Relaxed structures from a DFT study of interstitial Au in Ta3N5 (Cmcm)

They can include metastable forms and reference structures, such as a clean host or a free molecule. Learned potentials proposed many of the starting structures, and made any amorphous part.

A periodic cell (AuN100Ta60, charge +1), relaxed in r2SCAN:
161
Lattice="5.8084 -5.1308 10.2984 5.8084 -5.1308 -10.2984 13.553 5.1308 0" pbc="T T T"
Ta 15.495 -1.382 -9.682
N 13.56 -1.984 -9.541
N 5.822 -4.658 -9.072
Ta 9.679 -3.112 -7.719
Ta 13.549 -3.119 -7.725
N 11.619 -2.436 -7.723
N 15.491 -2.435 -7.726
N 5.797 -4.649 -6.372
N 9.679 -4.636 -6.364
N 13.563 -4.646 -6.37
N 15.492 0.475 -6.376
N 9.681 -1.964 -5.911
N 13.554 -1.976 -5.912
N 17.418 -1.978 -5.905
N 21.284 -1.952 -5.88
Ta 9.681 -6.483 -5.751
Ta 7.744 -1.373 -5.769
Ta 11.616 -1.377 -5.765
Ta 15.485 -1.377 -5.765
Ta 19.339 -1.361 -5.75
Ta 5.807 -3.757 -4.535
Ta 9.681 -3.754 -4.521
Ta 13.556 -3.76 -4.527
Ta 17.428 -3.772 -4.529
Ta 15.487 1.368 -4.54
N 3.869 -3.159 -4.394
N 7.742 -3.159 -4.392
N 11.62 -3.157 -4.388
N 15.492 -3.162 -4.386
N 19.36 -3.163 -4.38
N 13.554 1.976 -4.403
N 9.685 -5.596 -3.9
N 13.57 -5.61 -3.913
N 7.753 -0.483 -3.926
N 11.622 -0.482 -3.924
N 15.483 -0.483 -3.925
N 19.352 -0.477 -3.914
N 11.624 -7.837 -2.573
Ta 13.565 -7.158 -2.573
Ta 9.691 -7.147 -2.571
N 5.813 -2.707 -2.575
N 9.679 -2.695 -2.572
N 13.553 -2.7 -2.574
N 17.426 -2.714 -2.57
N 21.303 -2.699 -2.572
Ta 3.874 -2.013 -2.592
Ta 7.754 -2.013 -2.582
Ta 11.62 -2.017 -2.576
Ta 15.493 -2.019 -2.585
Ta 19.363 -2.021 -2.581
N 11.621 2.419 -2.58
N 15.483 2.419 -2.578
Ta 13.551 3.111 -2.583
N 9.69 -5.62 -1.218
N 13.546 -5.628 -1.227
N 17.434 -5.636 -1.232
N 21.318 -5.631 -1.233
N 3.871 -0.479 -1.231
N 7.741 -0.492 -1.224
N 11.612 -0.488 -1.223
N 15.513 -0.494 -1.221
N 19.342 -0.495 -1.218
N 9.694 -8.302 -0.767
N 13.558 -8.297 -0.763
N 7.739 -3.173 -0.768
N 11.607 -3.17 -0.768
N 15.477 -3.18 -0.766
N 19.378 -3.182 -0.767
N 3.87 -3.14 -0.813
N 9.684 1.96 -0.765
N 13.556 1.958 -0.769
Ta 5.816 -3.757 -0.657
Ta 15.48 1.372 -0.655
Ta 11.627 -8.903 -0.618
Ta 9.678 -3.77 -0.618
Ta 13.533 -3.784 -0.629
Ta 17.427 -3.785 -0.638
Ta 21.323 -3.786 -0.629
Ta 7.746 1.361 -0.618
Ta 11.615 1.362 -0.618
Ta 9.7 -6.505 0.621
Ta 13.559 -6.509 0.621
Ta 17.429 -6.518 0.616
Ta 15.443 -1.458 0.587
Ta 19.41 -1.456 0.586
Ta 3.871 -1.356 0.619
Ta 7.734 -1.373 0.615
Ta 11.598 -1.374 0.617
Ta 13.559 3.756 0.614
N 17.427 -2.06 0.723
N 13.528 -1.994 0.748
N 21.324 -1.998 0.75
N 11.622 -7.114 0.761
N 15.492 -7.106 0.76
N 5.797 -2.007 0.759
N 9.668 -1.976 0.756
N 15.498 3.124 0.762
N 11.627 3.151 0.757
N 9.682 -4.652 1.227
N 13.545 -4.657 1.221
N 17.428 -4.674 1.219
N 21.306 -4.661 1.219
N 3.873 0.485 1.227
N 7.734 0.473 1.228
N 11.61 0.476 1.226
N 5.968 -4.678 1.265
N 15.327 0.453 1.264
Au 17.424 0.33 1.483
Ta 11.617 -8.25 2.575
N 9.683 -7.568 2.575
N 13.553 -7.564 2.575
Ta 9.684 -3.116 2.576
Ta 13.545 -3.129 2.578
Ta 17.424 -3.146 2.571
Ta 21.302 -3.131 2.578
Ta 5.834 -3.047 2.633
N 7.753 -2.408 2.585
N 11.614 -2.437 2.571
N 15.487 -2.45 2.557
N 19.365 -2.449 2.559
N 3.872 -2.287 2.624
Ta 11.607 2.014 2.575
Ta 15.459 2.083 2.635
N 13.542 2.723 2.586
N 13.549 -4.653 3.922
N 17.429 -4.657 3.921
N 5.793 -4.626 3.932
N 9.68 -4.647 3.919
N 11.621 0.481 3.923
N 15.506 0.505 3.933
N 11.615 -7.103 4.385
N 5.823 -1.951 4.418
N 9.691 -1.973 4.39
N 13.559 -1.97 4.379
N 17.426 -1.966 4.37
N 21.294 -1.969 4.378
Ta 9.678 -6.498 4.522
Ta 7.768 -1.357 4.55
Ta 11.625 -1.37 4.529
Ta 15.492 -1.361 4.53
Ta 19.359 -1.361 4.526
Ta 5.813 -3.757 5.787
Ta 9.688 -3.76 5.764
Ta 13.561 -3.764 5.764
Ta 17.429 -3.766 5.761
Ta 15.494 1.371 5.788
N 3.875 -3.152 5.915
N 7.752 -3.163 5.912
N 11.626 -3.165 5.903
N 15.496 -3.156 5.896
N 9.684 -5.612 6.366
N 11.623 -0.491 6.372
N 15.487 -0.488 6.371
N 19.364 -0.486 6.37
N 9.689 -2.708 7.721
N 13.562 -2.715 7.721
Ta 11.628 -2.033 7.719
Ta 15.497 -2.031 7.719
N 19.37 -0.494 9.072
N 11.623 -3.174 9.533
Ta 9.686 -3.764 9.675

A periodic cell (AuN100Ta60, charge +2, atomic moments summing to 0.8 μB), relaxed in r2SCAN with forces of up to 0.20 eV/Å left:
161
Lattice="5.8084 -5.1308 10.2984 5.8084 -5.1308 -10.2984 13.553 5.1308 0" pbc="T T T"
Ta 15.493 -1.374 -9.681
N 13.554 -1.968 -9.538
N 5.82 -4.654 -9.072
Ta 9.68 -3.116 -7.724
Ta 13.548 -3.112 -7.724
N 11.618 -2.415 -7.728
N 15.485 -2.426 -7.725
N 9.685 -4.652 -6.374
N 5.797 -4.646 -6.371
N 13.563 -4.64 -6.371
N 15.493 0.478 -6.373
N 9.684 -1.98 -5.91
N 13.551 -1.972 -5.909
N 17.415 -1.973 -5.905
N 21.287 -1.945 -5.895
Ta 7.746 -1.374 -5.77
Ta 11.618 -1.375 -5.76
Ta 15.483 -1.374 -5.764
Ta 9.683 -6.486 -5.736
Ta 19.334 -1.356 -5.749
Ta 5.81 -3.753 -4.538
Ta 9.684 -3.752 -4.529
Ta 13.557 -3.757 -4.526
Ta 17.427 -3.763 -4.535
Ta 15.49 1.371 -4.54
N 3.872 -3.156 -4.388
N 7.746 -3.159 -4.39
N 11.62 -3.155 -4.388
N 15.492 -3.157 -4.383
N 19.36 -3.156 -4.381
N 13.556 1.979 -4.398
N 9.685 -5.611 -3.918
N 13.574 -5.608 -3.914
N 7.759 -0.483 -3.927
N 11.622 -0.479 -3.924
N 15.484 -0.477 -3.924
N 19.351 -0.472 -3.915
N 11.628 -7.838 -2.574
Ta 9.693 -7.156 -2.566
Ta 13.568 -7.156 -2.575
N 5.816 -2.702 -2.571
N 9.682 -2.7 -2.58
N 13.555 -2.699 -2.571
N 17.428 -2.698 -2.57
N 21.302 -2.703 -2.571
Ta 3.877 -2.008 -2.591
Ta 7.762 -2.006 -2.584
Ta 11.622 -2.014 -2.574
Ta 15.492 -2.01 -2.589
Ta 19.367 -2.012 -2.586
N 11.618 2.425 -2.58
N 15.485 2.425 -2.571
Ta 13.547 3.118 -2.583
N 9.697 -5.622 -1.224
N 13.555 -5.626 -1.228
N 17.43 -5.616 -1.243
N 21.311 -5.625 -1.234
N 3.885 -0.478 -1.227
N 7.736 -0.481 -1.226
N 11.605 -0.484 -1.224
N 15.481 -0.484 -1.223
N 19.379 -0.484 -1.222
N 9.697 -8.304 -0.767
N 13.565 -8.294 -0.761
N 3.873 -3.154 -0.79
N 7.749 -3.164 -0.768
N 11.611 -3.17 -0.771
N 15.486 -3.161 -0.752
N 19.371 -3.162 -0.751
N 9.678 1.968 -0.765
N 13.548 1.964 -0.767
Ta 17.428 -3.793 -0.665
Ta 5.832 -3.746 -0.673
Ta 15.468 1.384 -0.672
Ta 11.632 -8.901 -0.619
Ta 9.685 -3.77 -0.623
Ta 13.534 -3.783 -0.631
Ta 21.325 -3.784 -0.63
Ta 7.744 1.373 -0.618
Ta 11.606 1.367 -0.618
Ta 9.714 -6.502 0.621
Ta 13.564 -6.504 0.622
Ta 17.431 -6.494 0.629
Ta 3.874 -1.36 0.601
Ta 7.739 -1.361 0.612
Ta 11.588 -1.368 0.615
Ta 15.41 -1.446 0.582
Ta 19.444 -1.446 0.582
Ta 13.554 3.762 0.613
N 13.516 -1.992 0.749
N 11.631 -7.113 0.76
N 15.498 -7.103 0.763
N 5.805 -1.998 0.768
N 9.67 -1.975 0.753
N 21.34 -1.994 0.751
N 17.428 -1.924 0.765
N 15.495 3.132 0.769
N 11.621 3.155 0.755
N 9.695 -4.651 1.222
N 13.548 -4.653 1.219
N 21.308 -4.654 1.218
N 17.428 -4.617 1.194
N 3.879 0.477 1.226
N 7.732 0.485 1.227
N 11.598 0.481 1.225
N 5.968 -4.671 1.264
N 15.329 0.459 1.264
Au 17.425 0.304 1.515
Ta 11.62 -8.249 2.575
N 9.689 -7.565 2.576
N 13.559 -7.564 2.575
Ta 5.871 -3.053 2.638
Ta 9.695 -3.117 2.575
Ta 13.545 -3.131 2.583
Ta 17.425 -3.135 2.605
Ta 21.309 -3.13 2.583
N 3.874 -2.451 2.59
N 7.773 -2.4 2.584
N 11.616 -2.432 2.574
N 15.485 -2.446 2.557
N 19.371 -2.445 2.559
Ta 11.595 2.017 2.573
Ta 15.427 2.078 2.639
N 13.524 2.728 2.585
N 13.553 -4.654 3.922
N 17.425 -4.652 3.921
N 5.817 -4.631 3.932
N 9.685 -4.647 3.921
N 11.617 0.486 3.924
N 15.488 0.5 3.932
N 11.62 -7.103 4.386
N 9.693 -1.972 4.394
N 13.557 -1.972 4.382
N 17.428 -1.961 4.379
N 21.301 -1.969 4.383
N 5.822 -1.945 4.403
Ta 9.685 -6.498 4.522
Ta 11.624 -1.366 4.528
Ta 15.484 -1.364 4.532
Ta 19.371 -1.364 4.529
Ta 7.775 -1.349 4.551
Ta 5.817 -3.757 5.786
Ta 9.688 -3.761 5.763
Ta 13.561 -3.763 5.764
Ta 17.429 -3.761 5.771
Ta 15.491 1.37 5.787
N 3.876 -3.159 5.914
N 7.754 -3.158 5.91
N 11.626 -3.164 5.904
N 15.495 -3.154 5.898
N 9.686 -5.614 6.371
N 11.623 -0.484 6.372
N 15.48 -0.484 6.371
N 19.368 -0.482 6.371
N 9.691 -2.71 7.721
N 13.558 -2.711 7.719
Ta 11.627 -2.028 7.704
Ta 15.492 -2.026 7.719
N 19.372 -0.49 9.071
N 11.623 -3.132 9.543
Ta 9.689 -3.753 9.677

A periodic cell (AuN100Ta60, charge +1), relaxed in r2SCAN:
161
Lattice="5.8084 -5.1308 10.2984 5.8084 -5.1308 -10.2984 13.553 5.1308 0" pbc="T T T"
Ta 15.493 -1.391 -9.685
N 13.555 -1.98 -9.541
N 5.815 -4.663 -9.08
Ta 9.679 -3.121 -7.724
Ta 13.551 -3.115 -7.721
N 11.615 -2.436 -7.724
N 15.491 -2.441 -7.724
N 5.81 -4.658 -6.377
N 9.666 -4.651 -6.373
N 13.55 -4.64 -6.366
N 15.492 0.471 -6.377
N 9.678 -1.975 -5.915
N 13.552 -1.969 -5.912
N 17.425 -1.979 -5.912
N 21.289 -1.98 -5.905
Ta 7.741 -1.37 -5.778
Ta 11.615 -1.376 -5.771
Ta 15.488 -1.38 -5.766
Ta 19.356 -1.379 -5.766
Ta 9.655 -6.493 -5.749
Ta 5.805 -3.766 -4.541
Ta 9.678 -3.76 -4.536
Ta 13.553 -3.757 -4.523
Ta 17.428 -3.763 -4.527
Ta 15.493 1.362 -4.538
N 3.872 -3.157 -4.403
N 7.74 -3.161 -4.395
N 11.613 -3.162 -4.394
N 15.492 -3.161 -4.388
N 19.364 -3.164 -4.386
N 13.56 1.973 -4.403
N 9.669 -5.61 -3.914
N 13.557 -5.6 -3.902
N 7.748 -0.484 -3.934
N 11.626 -0.486 -3.927
N 15.493 -0.485 -3.925
N 19.353 -0.485 -3.925
N 11.622 -7.833 -2.573
Ta 9.682 -7.155 -2.581
Ta 13.562 -7.15 -2.571
N 5.802 -2.715 -2.578
N 9.685 -2.711 -2.577
N 13.551 -2.699 -2.574
N 17.425 -2.703 -2.575
N 21.298 -2.719 -2.571
Ta 3.87 -2.022 -2.584
Ta 7.746 -2.016 -2.594
Ta 11.627 -2.016 -2.584
Ta 15.492 -2.02 -2.577
Ta 19.366 -2.022 -2.585
N 11.626 2.413 -2.579
N 15.494 2.416 -2.581
Ta 13.561 3.097 -2.58
N 9.661 -5.628 -1.219
N 13.563 -5.623 -1.219
N 17.418 -5.63 -1.228
N 21.306 -5.642 -1.232
N 3.88 -0.496 -1.227
N 7.742 -0.482 -1.232
N 11.616 -0.495 -1.225
N 15.485 -0.491 -1.224
N 19.391 -0.497 -1.221
N 9.696 -8.316 -0.77
N 13.565 -8.304 -0.768
N 3.875 -3.175 -0.769
N 11.612 -3.176 -0.769
N 15.48 -3.173 -0.769
N 19.349 -3.183 -0.768
N 7.743 -3.141 -0.815
N 9.687 1.95 -0.768
N 13.557 1.958 -0.766
Ta 5.799 -3.76 -0.655
Ta 9.689 -3.758 -0.66
Ta 11.64 -8.919 -0.629
Ta 13.552 -3.772 -0.619
Ta 17.406 -3.786 -0.63
Ta 21.299 -3.788 -0.638
Ta 7.749 1.365 -0.625
Ta 11.619 1.358 -0.619
Ta 15.487 1.36 -0.619
Ta 9.725 -6.584 0.588
Ta 13.57 -6.507 0.62
Ta 17.43 -6.511 0.62
Ta 19.318 -1.457 0.588
Ta 3.877 -1.377 0.613
Ta 7.743 -1.359 0.614
Ta 11.607 -1.375 0.614
Ta 15.471 -1.377 0.616
Ta 13.558 3.747 0.615
N 11.639 -7.13 0.749
N 21.3 -2.076 0.72
N 17.402 -1.997 0.747
N 15.494 -7.116 0.76
N 5.816 -2.008 0.764
N 9.671 -2.008 0.76
N 13.542 -1.979 0.755
N 11.624 3.144 0.756
N 15.497 3.148 0.756
N 13.555 -4.656 1.226
N 17.418 -4.66 1.22
N 21.298 -4.681 1.22
N 3.884 0.471 1.226
N 7.744 0.481 1.226
N 11.607 0.471 1.227
N 15.479 0.473 1.225
N 5.641 -4.681 1.263
N 9.835 -4.68 1.263
Au 7.737 -4.785 1.481
Ta 11.62 -8.263 2.577
N 9.682 -7.582 2.559
N 13.553 -7.57 2.573
Ta 13.557 -3.118 2.574
Ta 17.417 -3.132 2.577
Ta 21.295 -3.15 2.568
Ta 5.773 -3.046 2.639
Ta 9.708 -3.047 2.637
N 19.359 -2.451 2.557
N 3.857 -2.409 2.586
N 11.628 -2.409 2.584
N 15.486 -2.44 2.57
N 7.745 -2.304 2.624
Ta 11.612 2.009 2.572
Ta 15.476 2.011 2.574
N 13.554 2.694 2.572
N 13.552 -4.65 3.918
N 17.421 -4.656 3.92
N 5.82 -4.628 3.933
N 9.669 -4.628 3.932
N 11.628 0.482 3.927
N 15.491 0.479 3.922
N 11.612 -7.102 4.378
N 5.793 -1.951 4.418
N 9.696 -1.952 4.417
N 13.564 -1.976 4.39
N 17.431 -1.973 4.378
N 21.297 -1.97 4.37
Ta 9.677 -6.495 4.525
Ta 7.744 -1.355 4.548
Ta 11.642 -1.359 4.55
Ta 15.497 -1.372 4.529
Ta 19.364 -1.364 4.528
Ta 5.813 -3.764 5.789
Ta 9.685 -3.76 5.787
Ta 13.561 -3.762 5.763
Ta 17.433 -3.766 5.763
Ta 15.491 1.356 5.769
N 3.87 -3.165 5.918
N 7.747 -3.155 5.913
N 11.625 -3.165 5.912
N 15.499 -3.169 5.902
N 9.682 -5.619 6.37
N 11.636 -0.482 6.385
N 15.496 -0.494 6.372
N 19.36 -0.49 6.371
N 9.688 -2.709 7.724
N 13.562 -2.711 7.721
Ta 11.628 -2.03 7.725
Ta 15.501 -2.036 7.719
N 19.38 -0.502 9.065
N 11.62 -3.168 9.534
Ta 9.69 -3.775 9.68

A periodic cell (AuN50Ta30, charge +1), relaxed in r2SCAN with forces of up to 0.11 eV/Å left:
81
Lattice="0 -10.2616 0 0 0 10.2984 -9.6807 -5.1308 0" pbc="T T T"
Ta -7.745 -11.652 0.612
Ta -3.863 -11.644 0.606
Ta -5.795 -6.53 0.598
Ta -1.947 -6.509 0.61
Ta -0.01 -1.4 0.601
N -5.806 -12.246 0.748
N -7.746 -7.156 0.72
N -3.881 -7.12 0.749
N -0.013 -7.114 0.749
N -1.936 -1.983 0.755
N -7.751 -9.807 1.21
N -3.871 -9.795 1.217
N -0.027 -9.783 1.231
N -5.795 -4.655 1.23
N -1.949 -4.66 1.217
Ta -5.791 -13.325 2.571
N -7.753 -12.637 2.574
Ta -7.755 -8.307 2.565
Ta -3.891 -8.274 2.569
Ta -0.045 -8.188 2.571
N -5.813 -7.619 2.568
N -1.959 -7.54 2.569
Au -7.755 -5.258 2.594
Ta -1.942 -3.136 2.569
N -0.003 -2.484 2.568
N -3.865 -2.432 2.57
N -7.741 -9.802 3.932
N -3.86 -9.794 3.925
N -0.052 -9.779 3.918
N -5.759 -4.652 3.919
N -1.948 -4.66 3.925
N -5.808 -12.242 4.391
N -7.748 -7.144 4.407
N -3.881 -7.123 4.389
N -0.014 -7.11 4.39
N -1.939 -1.985 4.383
Ta -7.748 -11.65 4.532
Ta -3.867 -11.64 4.539
Ta -5.794 -6.527 4.546
Ta -1.949 -6.506 4.536
Ta -0.017 -1.397 4.544
Ta -7.747 -8.922 5.777
Ta -3.875 -8.908 5.768
Ta -0.012 -8.9 5.786
Ta -5.805 -3.769 5.787
Ta -1.939 -3.779 5.766
N -7.746 -13.442 5.895
N -5.809 -8.309 5.912
N -1.941 -8.303 5.913
N -3.869 -3.173 5.913
N -0.001 -3.173 5.909
N -7.756 -10.767 6.382
N -3.879 -10.759 6.374
N -9.677 -5.628 6.367
N -5.818 -5.628 6.368
N -1.942 -5.626 6.375
N -5.81 -12.988 7.723
Ta -7.739 -12.297 7.722
Ta -3.853 -12.292 7.723
N -7.745 -7.851 7.721
N 0 -7.854 7.722
N -3.873 -7.839 7.721
Ta -9.673 -7.164 7.721
Ta -5.799 -7.167 7.721
Ta -1.938 -7.158 7.723
N -1.934 -2.706 7.721
N -7.744 -10.771 9.063
N -3.865 -10.759 9.066
N -5.804 -5.63 9.07
N -1.94 -5.626 9.065
N -0.003 -0.5 9.072
N -7.748 -13.451 9.545
N -5.808 -8.311 9.528
N -1.94 -8.305 9.533
N -3.873 -3.177 9.534
N -0.004 -3.177 9.532
Ta -7.75 -8.916 9.655
Ta -3.876 -8.908 9.671
Ta -0.011 -8.903 9.656
Ta -5.813 -3.772 9.652
Ta -1.944 -3.778 9.671

A periodic cell (AuN50Ta30, charge +1), relaxed in r2SCAN with forces of up to 0.18 eV/Å left:
81
Lattice="0 -10.2616 0 0 0 10.2984 -9.6807 -5.1308 0" pbc="T T T"
Ta -7.756 -11.658 0.614
Ta -3.904 -11.638 0.615
Ta -5.814 -6.509 0.61
Ta -1.961 -6.523 0.611
Ta -0.017 -1.387 0.613
N -0.022 -7.15 0.73
N -1.966 -1.98 0.749
N -5.837 -12.245 0.755
N -7.758 -7.112 0.752
N -3.888 -7.112 0.76
N -7.793 -9.785 1.237
N -3.904 -9.79 1.223
N -0.024 -9.804 1.216
N -5.822 -4.661 1.224
N -1.963 -4.651 1.232
N -7.765 -12.748 2.571
Ta -3.896 -8.269 2.576
Ta -0.029 -8.301 2.562
Ta -7.744 -8.193 2.568
N -5.819 -7.561 2.573
N -1.959 -7.611 2.58
Ta -5.843 -3.142 2.572
Ta -1.998 -3.058 2.564
N -3.912 -2.407 2.572
N -0.026 -2.367 2.572
Au -0.027 -5.228 2.785
N -7.664 -9.785 3.923
N -3.899 -9.792 3.931
N -0.012 -9.8 3.938
N -5.814 -4.664 3.931
N -2.035 -4.653 3.917
N -5.828 -12.26 4.398
N -7.763 -7.115 4.393
N -3.898 -7.12 4.393
N -0.02 -7.142 4.403
N -1.965 -1.986 4.393
Ta -3.897 -11.638 4.539
Ta -5.825 -6.509 4.543
Ta -0.021 -1.387 4.533
Ta -7.733 -11.665 4.566
Ta -1.982 -6.534 4.561
Ta -7.754 -8.899 5.791
Ta -3.893 -8.912 5.775
Ta -0.02 -8.922 5.778
Ta -5.827 -3.779 5.775
Ta -1.967 -3.767 5.799
N -7.762 -13.435 5.918
N -5.822 -8.305 5.922
N -1.954 -8.307 5.918
N -3.894 -3.175 5.921
N -0.017 -3.183 5.897
N -7.783 -10.759 6.377
N -3.892 -10.759 6.38
N -5.837 -5.63 6.379
N -1.944 -5.625 6.376
N -0.03 -0.504 6.383
N -5.827 -12.97 7.728
Ta -7.755 -12.295 7.736
Ta -3.893 -12.289 7.731
N -7.764 -7.853 7.726
N -3.887 -7.837 7.727
N -0.017 -7.848 7.729
Ta -5.809 -7.161 7.73
Ta -1.945 -7.165 7.73
N -1.953 -2.725 7.724
Ta -0.009 -2.033 7.724
N -7.747 -10.759 9.08
N -3.897 -10.755 9.07
N -5.818 -5.626 9.07
N -1.961 -5.629 9.079
N -0.015 -0.505 9.063
N -7.763 -13.439 9.538
N -5.828 -8.305 9.54
N -1.958 -8.309 9.537
N -3.894 -3.172 9.539
N -0.021 -3.183 9.546
Ta -7.769 -8.901 9.664
Ta -3.898 -8.907 9.678
Ta -0.026 -8.913 9.661
Ta -5.831 -3.776 9.677
Ta -1.963 -3.77 9.662

A periodic cell (AuN50Ta30, charge +2, atomic moments summing to 0.8 μB), relaxed in r2SCAN with forces of up to 0.19 eV/Å left:
81
Lattice="0 -10.2616 0 0 0 10.2984 -9.6807 -5.1308 0" pbc="T T T"
Ta -7.749 -11.618 0.613
Ta -3.86 -11.619 0.617
Ta -9.676 -6.492 0.613
Ta -5.805 -6.506 0.604
Ta -1.936 -6.494 0.615
N -5.808 -12.223 0.748
N -7.741 -7.095 0.744
N -3.876 -7.096 0.744
N -0.003 -7.091 0.75
N -1.931 -1.96 0.747
N -7.75 -9.767 1.205
N -3.862 -9.767 1.206
N -0.011 -9.771 1.225
N -5.807 -4.642 1.214
N -1.92 -4.642 1.223
Ta -7.757 -8.241 2.544
Ta -3.883 -8.242 2.548
Ta -5.819 -3.092 2.539
N -7.752 -12.668 2.567
Ta -0.025 -8.232 2.553
N -1.946 -7.551 2.568
N -5.813 -7.55 2.558
Ta -1.932 -3.103 2.553
N -3.872 -2.404 2.564
N 0 -2.419 2.563
N -9.672 -14.883 3.916
N -7.742 -9.764 3.909
N -3.876 -9.764 3.91
N -5.801 -4.635 3.894
N -1.945 -4.62 3.914
N -5.811 -12.254 4.35
N -9.677 -12.198 4.363
N -7.75 -7.093 4.381
N -3.872 -7.093 4.385
N -1.944 -1.94 4.364
Ta -7.76 -11.627 4.465
Ta -3.854 -11.628 4.465
Ta -5.806 -6.464 4.46
Ta -1.922 -6.467 4.506
Ta -0.01 -1.338 4.508
Ta -7.817 -8.804 5.714
Ta -3.797 -8.806 5.718
Ta -9.657 -14.002 5.755
Ta -5.804 -3.752 5.755
Ta -1.954 -3.746 5.757
N -7.728 -13.383 5.907
N -5.807 -8.33 5.911
N -1.9 -8.25 5.885
N -3.875 -3.119 5.909
N -0.028 -3.117 5.885
N -5.81 -5.623 6.319
N -7.901 -10.707 6.397
N -3.708 -10.708 6.397
N -9.669 -5.589 6.355
N -1.945 -5.592 6.358
Au -5.803 -10.548 6.643
N -5.801 -12.948 7.723
N -7.742 -7.797 7.694
N -3.861 -7.799 7.692
N -0.014 -7.838 7.722
Ta -9.661 -7.115 7.722
Ta -5.795 -7.106 7.733
Ta -1.93 -7.116 7.724
N -1.907 -2.711 7.724
Ta -7.791 -12.317 7.77
Ta -3.805 -2.058 7.776
N -7.739 -10.744 9.064
N -3.878 -10.745 9.064
N -5.806 -5.591 9.057
N -1.925 -5.604 9.07
N -0.009 -0.472 9.066
N -7.753 -13.43 9.535
N -9.667 -8.277 9.53
N -5.805 -8.27 9.512
N -1.943 -8.28 9.529
N -3.859 -3.168 9.539
Ta -7.747 -8.882 9.662
Ta -3.869 -8.883 9.663
Ta -0.026 -8.894 9.688
Ta -5.809 -3.75 9.698
Ta -1.91 -3.761 9.685

A periodic cell (AuN50Ta30, charge +3), relaxed in HSE06 with forces of up to 0.18 eV/Å left:
81
Lattice="0 -10.2616 0 0 0 10.2984 -9.6807 -5.1308 0" pbc="T T T"
Ta -7.767 -11.641 0.599
Ta -3.87 -11.641 0.599
Ta -5.819 -6.568 0.596
Ta -1.944 -6.532 0.609
Ta -0.016 -1.401 0.609
N -7.758 -7.139 0.748
N -3.886 -7.14 0.748
N -1.954 -2.009 0.746
N -5.823 -12.258 0.752
N -0.01 -7.141 0.75
N -7.745 -9.802 1.197
N -3.902 -9.802 1.197
N -0.032 -9.809 1.213
N -5.828 -4.671 1.206
N -1.936 -4.679 1.212
Ta -7.776 -8.29 2.538
Ta -3.893 -8.292 2.538
Ta -0.042 -8.282 2.545
N -5.826 -7.576 2.541
Ta -1.942 -3.154 2.546
Ta -5.832 -3.107 2.548
N -7.766 -12.699 2.568
N -1.963 -7.596 2.568
N -0.011 -2.466 2.564
N -3.884 -2.437 2.566
N -9.66 -14.927 3.916
N -7.789 -9.816 3.913
N -3.852 -9.816 3.912
N -5.809 -4.654 3.882
N -1.972 -4.665 3.917
N -5.824 -12.297 4.362
Ta -7.794 -11.683 4.433
Ta -3.846 -11.683 4.433
N -7.74 -7.153 4.388
N -3.909 -7.154 4.392
N -0.017 -7.118 4.363
Ta -5.819 -6.471 4.406
N -1.949 -1.988 4.363
Ta -1.943 -6.511 4.506
Ta -0.014 -1.379 4.509
Ta -9.673 -14.049 5.746
Ta -7.851 -8.843 5.701
Ta -3.791 -8.845 5.704
Ta -5.817 -3.778 5.733
Ta -1.965 -3.789 5.748
N -7.745 -13.427 5.925
N -1.911 -8.28 5.883
N -3.885 -3.16 5.927
N -0.044 -3.146 5.887
N -5.822 -8.596 5.997
N -5.826 -5.696 6.267
N -1.956 -5.632 6.345
N -0.014 -0.5 6.343
N -7.884 -10.735 6.395
N -3.757 -10.735 6.394
Au -5.819 -10.615 6.676
N -5.815 -12.634 7.578
N -0.051 -7.879 7.721
N -7.75 -7.818 7.694
N -3.878 -7.82 7.69
Ta -9.662 -7.137 7.722
Ta -1.953 -7.139 7.721
N -1.895 -2.752 7.727
Ta -7.859 -12.328 7.771
Ta -5.806 -7.112 7.753
Ta -3.762 -2.073 7.774
N -7.804 -10.763 9.074
N -3.832 -10.766 9.072
N -5.81 -5.606 9.055
N -1.935 -5.637 9.075
N -0.013 -0.504 9.075
N -7.739 -13.46 9.489
N -5.815 -8.277 9.518
N -1.951 -8.304 9.529
N -3.894 -3.2 9.492
N -0.002 -3.171 9.531
Ta -7.773 -8.896 9.66
Ta -3.867 -8.902 9.659
Ta -0.035 -8.926 9.684
Ta -1.922 -3.796 9.68
Ta -5.82 -3.788 9.774
